When monoclinic HfSi3O8 [C2/m, no. 12] is calculated with GGA-PBEsol, the lattice constant a is 8.568 Å, the cell parameter along the b axis is 5.732 Å, the cell parameter along the c axis is 4.353 Å, the density is 6.075 g/cm³, the nearest-neighbor distance averaged over all atoms is 1.809 Å and the conventional unit-cell parameter β is 92.28 °.
We ran GGA-PBEsol on monoclinic iridium nickel silicide IrNi7Si8 [Cm, no. 8] (at 6 GPa) and found that its lattice constant a is 10.28 Å, its cell parameter along the b axis is 6.604 Å, its cell parameter along the c axis is 5.589 Å, its density is 7.247 g/cm³, its nearest-neighbor distance averaged over all atoms is 2.268 Å and its shortest center-to-vertex distance in the Si coordination polyhedron is 2.228 Å.
When trigonal gallium aluminum nitride Ga5AlN6 [P3m1, no. 156] (+0.8% biaxial strain in the (0001) plane) is calculated with GGA-PBEsol, the lattice constant a is 3.195 Å, the cell parameter along the c axis is 15.40 Å, the density is 5.605 g/cm³, the nearest-neighbor distance averaged over all atoms is 1.939 Å, the shortest center-to-vertex distance in the N coordination polyhedron is 1.898 Å and the longest center-to-vertex distance in the N coordination polyhedron is 1.960 Å.
Experimentally, Co3S4 (Fd-3m) has a = 9.416 Å (powder) and a density of 4.87 g/cm³ (spinel, X-ray density). When Co3S4 [Fd-3m] is calculated with GGA-PBE, the lattice constant a is 9.289 Å, the density is 5.055 g/cm³ and the nearest-neighbor distance averaged over all atoms is 2.165 Å.
We ran GGA-PBE on CdZn5S5Se [P3m1] (+1% biaxial strain in the (11-20) plane) and found that its lattice constant a is 3.951 Å, its cell parameter along the c axis is 19.59 Å, its density is 4.294 g/cm³, its nearest-neighbor distance averaged over all atoms is 2.391 Å, its shortest center-to-vertex distance in the Se coordination polyhedron is 2.449 Å and its longest center-to-vertex distance in the Se coordination polyhedron is 2.491 Å.
When monoclinic ordered W0.5Mo0.5O3 [P2_1/m, no. 11] (+3% biaxial strain in the (001) plane) is calculated with GGA-PBE, the lattice constant a is 6.908 Å, the cell parameter along the b axis is 5.489 Å, the cell parameter along the c axis is 6.517 Å, the density is 5.203 g/cm³, the nearest-neighbor distance averaged over all atoms is 1.830 Å and the shortest center-to-vertex distance in the Mo coordination polyhedron is 1.721 Å.
Experiment gives unstrained SrMnO3 (P63/mmc) a = 5.443, c = 9.07 Å (diffraction). When hexagonal SrMnO3 [P6_3/mmc, no. 194] (-3% biaxial strain in the (0001) plane) is calculated with GGA-PBE (remark: not the ground state), the lattice constant a is 5.340 Å, the cell parameter along the c axis is 9.330 Å, the density is 5.494 g/cm³, the nearest-neighbor distance averaged over all atoms is 2.047 Å, the shortest center-to-vertex distance in the O coordination polyhedron is 1.879 Å and the longest center-to-vertex distance in the O coordination polyhedron is 1.911 Å.
We ran GGA-PBEsol on tetragonal intermetallic PtNiGa2 [P4/mmm, no. 123] (-1.2% biaxial strain in the (001) plane) and found that its lattice constant a is 2.980 Å, its cell parameter along the c axis is 5.983 Å, its density is 12.29 g/cm³, its nearest-neighbor distance averaged over all atoms is 2.548 Å, its shortest center-to-vertex distance in the Ni coordination polyhedron is 2.509 Å and its longest center-to-vertex distance in the Ni coordination polyhedron is 2.509 Å.
When rhombohedral ordered Mg0.5Zn0.5O [R3m, no. 160] is calculated with GGA-PBE, the lattice constant a is 3.270 Å, the cell parameter along the c axis is 15.91 Å, the density is 4.114 g/cm³, the nearest-neighbor distance averaged over all atoms is 1.991 Å, the shortest center-to-vertex distance in the Zn coordination polyhedron is 2.001 Å and the longest center-to-vertex distance in the Zn coordination polyhedron is 2.012 Å.
We ran GGA-PBEsol on trigonal Ga2CS [P3m1, no. 156] (remark: doubtful) and found that its lattice constant a is 3.463 Å and its nearest-neighbor distance averaged over all atoms is 2.062 Å.
In experiments on Pb2SiSe4 (P21/c), a = 8.567, b = 7.074, c = 13.616 Å (diffraction, on the paper's own axes). When Pb2SiSe4 [P21/c] (+1% uniaxial strain along [001]) is calculated with r²SCAN, the lattice constant a is 8.657 Å, the cell parameter along the b axis is 7.286 Å, the cell parameter along the c axis is 13.97 Å, the density is 6.006 g/cm³, the nearest-neighbor distance averaged over all atoms is 2.460 Å and the shortest center-to-vertex distance in the Se coordination polyhedron is 2.273 Å.
When monoclinic In6AsSb5 [Cm, no. 8] is calculated with r²SCAN, the lattice constant a is 19.93 Å, the cell parameter along the b axis is 4.591 Å, the cell parameter along the c axis is 9.187 Å, the density is 5.573 g/cm³, the nearest-neighbor distance averaged over all atoms is 2.775 Å and the conventional unit-cell parameter β is 103.3 °.
Experimentally, unstrained HgIn (R-3m) has a = 3.576, c = 13.068 Å (diffraction). When rhombohedral intermetallic HgIn [R-3m, no. 166] (+2.4% biaxial strain in the (0001) plane) is calculated with r²SCAN (remark: doubtful: the k-mesh, or the interpolation on it, may be too coarse), the lattice constant a is 3.777 Å, the cell parameter along the c axis is 12.70 Å, the density is 10.02 g/cm³, the nearest-neighbor distance averaged over all atoms is 3.038 Å, the shortest center-to-vertex distance in the Hg coordination polyhedron is 3.038 Å and the longest center-to-vertex distance in the Hg coordination polyhedron is 3.038 Å.
We ran GGA-PBEsol on monoclinic iridium platinum palladium silicide IrPt2PdSi4 [Pm, no. 6] (-1.5% uniaxial strain along [010]) and found that its lattice constant a is 5.514 Å, its cell parameter along the b axis is 3.497 Å, its cell parameter along the c axis is 6.020 Å, its density is 11.46 g/cm³, its nearest-neighbor distance averaged over all atoms is 2.408 Å and its shortest center-to-vertex distance in the Pd coordination polyhedron is 2.402 Å.
We ran GGA-PBE on orthorhombic intermetallic Rb4MnBi2 [C222_1, no. 20] and found that its lattice constant a is 6.833 Å, its cell parameter along the b axis is 10.93 Å and its cell parameter along the c axis is 18.15 Å.
We ran PBE+U on monoclinic calcium vanadium oxide Ca3V2O8 [C2/m, no. 12] and found that its lattice constant a is 10.21 Å, its cell parameter along the b axis is 5.604 Å, its cell parameter along the c axis is 6.788 Å and its conventional unit-cell parameter β is 113.6 °.
We ran PBE+D3(BJ) on orthorhombic ordered Hf0.5Zr0.5SiO4 [Amm2, no. 38] (at 6 GPa) and found that its lattice constant a is 3.557 Å, its cell parameter along the b axis is 6.095 Å, its cell parameter along the c axis is 11.20 Å, its density is 6.208 g/cm³, its nearest-neighbor distance averaged over all atoms is 1.858 Å and its shortest center-to-vertex distance in the O coordination polyhedron is 1.725 Å.
When Sc3In2N5 [I4/mmm] (+2.25% uniaxial strain along [001]) is calculated with GGA-PBE, the lattice constant a is 3.225 Å, the cell parameter along the c axis is 23.68 Å, the density is 5.860 g/cm³, the nearest-neighbor distance averaged over all atoms is 2.264 Å, the shortest center-to-vertex distance in the Sc coordination polyhedron is 2.240 Å and the longest center-to-vertex distance in the Sc coordination polyhedron is 2.388 Å.
In experiments on NaBiO2 (C2/c), a = 7.392, b = 7.255, c = 5.882 Å (diffraction, on the paper's own axes). We ran GGA-PBE on monoclinic sodium bismuth oxide NaBiO2 [C2/c, no. 15] (+0.75% uniaxial strain along [001]) and found that its lattice constant a is 7.356 Å, its cell parameter along the b axis is 7.286 Å, its cell parameter along the c axis is 6.027 Å, its density is 6.800 g/cm³, its nearest-neighbor distance averaged over all atoms is 2.223 Å and its shortest center-to-vertex distance in the Bi coordination polyhedron is 2.141 Å.
Experiment gives unstrained BN (hexagonal (h-BN), P63/mmc) a = 2.5, c = 6.6 Å. Experiment gives unstrained BN (layered, graphite-like, P63/mmc) a density of 2.25 g/cm³. We ran rev-vdW-DF2 on h-BN [P6_3/mmc, no. 194] (+2.4% biaxial strain in the (0001) plane) and found that its lattice constant a is 2.570 Å, its cell parameter along the c axis is 6.573 Å, its density is 2.192 g/cm³, its nearest-neighbor distance averaged over all atoms is 1.484 Å, its shortest center-to-vertex distance in the N coordination polyhedron is 1.484 Å and its longest center-to-vertex distance in the N coordination polyhedron is 1.484 Å.
We ran GGA-PBEsol on tetragonal lead tin telluride PbSn4Te5 [I4/mmm, no. 139] and found that its lattice constant a is 4.473 Å, its cell parameter along the c axis is 31.59 Å, its density is 6.934 g/cm³ and its nearest-neighbor distance averaged over all atoms is 3.140 Å.
When rhombohedral silver copper chloride AgCuCl2 [R3m, no. 160] is calculated with GGA-PBE, the lattice constant a is 3.932 Å, the cell parameter along the c axis is 20.74 Å, the density is 4.347 g/cm³, the nearest-neighbor distance averaged over all atoms is 2.390 Å, the shortest center-to-vertex distance in the Ag coordination polyhedron is 2.553 Å and the longest center-to-vertex distance in the Ag coordination polyhedron is 2.623 Å.
When TaWMo2P4 [Cm] (-2% biaxial strain in the (100) plane) is calculated with GGA-PBE, the lattice constant a is 8.695 Å, the cell parameter along the b axis is 3.191 Å, the cell parameter along the c axis is 8.425 Å, the density is 9.755 g/cm³, the nearest-neighbor distance averaged over all atoms is 2.421 Å and the shortest center-to-vertex distance in the Mo coordination polyhedron is 2.407 Å.
We ran r2SCAN+D3(BJ) on orthorhombic niobium molybdenum sulfide NbMo3S8 [Pmm2, no. 25] and found that its lattice constant a is 3.215 Å, its cell parameter along the b axis is 12.16 Å, its cell parameter along the c axis is 5.570 Å, its density is 4.858 g/cm³, its nearest-neighbor distance averaged over all atoms is 2.410 Å and its shortest center-to-vertex distance in the S coordination polyhedron is 2.404 Å.